Computed values

B20 GeRu in P2₁3, #198 by HSE06 → calculated band gap 0.6 eV; vs measured: band gap 0.15 eV (B20 cubic, ceramic, electrical resistivity)
CuLuSe₂ in Pnma, #62 by r2SCAN (remark: without LO-TO splitting) → highest Γ-point phonon frequency 235 cm^-1
Zr2RuIn in P4/mmm, on the lattice of Zr2FeIn by PBEsol (remark: without LO-TO splitting) → highest Γ-point phonon frequency 222 cm^-1
LiZrIrPb in F-43m by WC → electron band mass 0.61 m0
I₃KRb₂ in P3̄m1, #164 by PET-MAD-S 1.6 (machine-learned potential) → elastic stiffness c44 10.01 GPa, Poisson's ratio (Voigt–Reuss–Hill average) 0.249, vL (polycrystal) 2.388 km s⁻¹, transverse acoustic velocity vT in polycrystalline form 1.381 km s⁻¹, θD from the mean sound velocity 125.2 K
AgGaO₈Se₂ in C2/m, #12, (001)-plane biaxial strain: -3%, cell clamped out of plane by PBEsol → frequency of the lowest Γ-point optical mode (negative values denote imaginary frequencies) 32.55 cm^-1
HgTe in F-43m, -1% uniaxial strain along [111] by Stillinger-Weber (force field) (remark: without LO-TO splitting) → highest Γ-point phonon frequency 172 cm^-1; vs measured: HgTe (zinc blende, F-43m): highest zone-centre phonon 116 cm⁻¹ (film, 1.5 K, resonant Raman scattering)
HfSn₂V₂Zr in Cmcm, #63 by SevenNet-0 (machine-learned potential) (remark: doubtful: it relaxed to a cell whose proportions differ from the given one's by over 8%) → cell volume per atom 20 Å³ per atom
AlGaIn₂Sb₄ in I4̄2m, #121 by HSE06 → calculated direct gap Eg,dir 0.735 eV
CNbS₂Ta in C2/m, #12, lattice parameters set to TaNbCSe₂ values by rVV10 (remark: without LO-TO splitting) → highest Γ-point phonon frequency 560 cm^-1
C₂HfV₂ in Immm, #71 by HSE06 → cell volume per atom 12 Å³ per atom
Mg3Hg2ZnTe6 in P3m1 by PET-MAD-S 1.6 (machine-learned potential) → G_VRH 13.50 GPa, VRH Young's modulus 36.21 GPa, elastic stiffness c11 59.50 GPa, elastic stiffness c12 28.47 GPa, elastic stiffness c13 24.49 GPa, elastic stiffness c33 67.23 GPa
Hf₃Nb₅Ru₄ in I4/mmm, #139 by N12 → DOS within ~0.4 eV of EF 0.866 states/eV per atom, ΔE_mix vs. P4/mmm Hf₂Ru and P4/mmm Nb₂Ru 32.89 meV per atom
diplatinum silicide in P6̄2m, #189 by r2SCAN (remark: without LO-TO splitting) → highest Γ-point phonon frequency 390 cm^-1
GeSn in C2/m, #12, at 8 GPa by PET-OMat-S (machine-learned potential) → frequency of the lowest Γ-point optical mode (negative values denote imaginary frequencies) 24.40 cm^-1
NaGe2H3O5 in P1 by HSE06 → calculated band gap 3.4 eV
Co₄Ga₆NiPt in I4/mmm, #139 by PBEsol → DOS within ~0.4 eV of EF 0.442 states/eV per atom, G_VRH 74.71 GPa, VRH Young's modulus 198.8 GPa, highest zone-center phonon frequency of the computed cell 284.0 cm^-1, Poisson's ratio (Voigt–Reuss–Hill average) 0.330, vL (polycrystal) 5.327 km s⁻¹
CsKSSb₂SeTe₂ in P1, #1 by PET-MAD-S 1.6 (machine-learned potential) → G_VRH 4.74 GPa, VRH Young's modulus 12.40 GPa, highest zone-center phonon frequency of the computed cell 334.6 cm^-1, ΔE_mix vs. P1 K₂Sb₂STe₂Se and P1 Cs₂Sb₂STe₂Se -4.146 meV per atom, Poisson's ratio (Voigt–Reuss–Hill average) 0.307, vL (polycrystal) 2.051 km s⁻¹
BaSnZn in C2/m, #12 by PET-OMat-S (machine-learned potential) → formation energy per atom -0.5 eV atom⁻¹
BiNaO₆Sn₂ in R3, #146 by WC → electron band mass 0.95 m0
Ir₃MoRu₃Ta in P6̄m2, #187 by PBEsol → K0 342 GPa
Pb5Se4Te in R-3m, -1% biaxial strain in the (0001) plane by HISS+SOC (remark: doubtful: the gap is so narrow that the bands may be crossed or inverted) → calculated direct gap Eg,dir 0.195 eV
beta-beryllium oxide, [100] axis strained uniaxially by +1.5% by LDA → cell volume per atom 7 Å³ per atom; vs measured: unstrained BeO (P42/mnm): volume 6.97 Å³/atom (diffraction)
Fe₃GaSi₂ in P6/mmm, #191, -0.8% biaxial strain parallel to (0001) by HSE06 → calculated band gap 0.0 eV